DFT results

Formula & Symmetry & System & Functional & Remark & Result & measured \\
\hline
YCu$_2$Pb & No. 225 & - & r2SCAN meta-GGA & - & electronic density of states near the Fermi level (within about 0.2 eV) 0.315 states/eV per atom; Fermi-surface average of v$_F$ 9.081 10⁵ m/s & - \\
Cd2GeSiAs4 & I-4 & at 3 GPa & MGGAC & - & calculated electronic band gap 1.8 eV & - \\
Hg$_2$SiS$_4$ & No. 121 & - & r2SCAN meta-GGA & without LO-TO splitting & top zone-centre optical mode 518 1/cm & - \\
CsCoS$_2$ & No. 71 & -3.6% strain along [001], no Poisson relaxation & r2SCAN meta-GGA & - & average nearest-neighbor distance 2.516 Å; shortest Cs nearest-neighbour distance 3.425 Å; distance from Cs to its farthest first-shell neighbor 4.330 Å & - \\
LaYSiSe & No. 160 & - & PET-MAD-S 1.6 (machine-learned potential) & - & volume 27 Å3/atom & - \\
K$_2$CaCdSb$_2$ & No. 115 & under uniaxial strain of +2.4% in the [100] direction & r2SCAN+rVV10+SOC & - & strain energy 2.658 meV atom⁻¹; uniaxial stress σ (positive in tension) 1.034 GPa & - \\
A15 V3Ge & Pm-3n & -1% uniaxial strain along [001] & HSE12s & - & calculated electronic band gap 0.0 eV & unstrained V3Ge (Pm-3n): band gap 0 eV (a metal, no gap) \\
ScAlSi & No. 139 & - & r2SCAN+rVV10 & doubtful: it includes the strain energy of another functional's geometry & E$_f$ -0.6 eV atom⁻¹ & - \\
Sn$_7$Ge$_4$Si & No. 156 & under biaxial strain of +1.6% in the (0001) plane & WC & - & electronic density of states near the Fermi level (within about 0.4 eV) 0.123 states/eV per atom & - \\
Ba$_2$SiSe$_5$ & No. 8 & - & MS-B86bl & - & E$_f$ -1.2 eV atom⁻¹ & - \\
CaAl$_2$C$_2$ & No. 164 & under biaxial strain of -3.6% in the (0001) plane & r2SCAN meta-GGA & - & a 3.336 Å; cell parameter along the c axis 6.342 Å; volumetric mass density 3.207 g/cc; average nearest-neighbor distance 2.119 Å; shortest Ca nearest-neighbour distance 2.655 Å; distance from Ca to its farthest first-shell neighbor 3.007 Å & - \\
BSb & No. 186 & - & r2SCAN-L & - & volume 18 Å3/atom & - \\
Zn2InN & P63/mmc & - & rMS-RPBEl & - & E$_f$ 0.4 eV atom⁻¹ & - \\
ordered Hf$_{0.75}$Ti$_{0.25}$P & No. 156 & - & TM & - & E$_f$ -1.3 eV atom⁻¹ & - \\
V2Ni2PtPd & Pmm2 & -1.5% biaxial strain in the (100) plane & HSE06 hybrid DFT & - & calculated electronic band gap 0.0 eV & - \\
YMoN3 & Ama2 & -0.75% biaxial strain in the (010) plane & HSE06 hybrid DFT & - & calculated min. direct gap 2.390 eV & - \\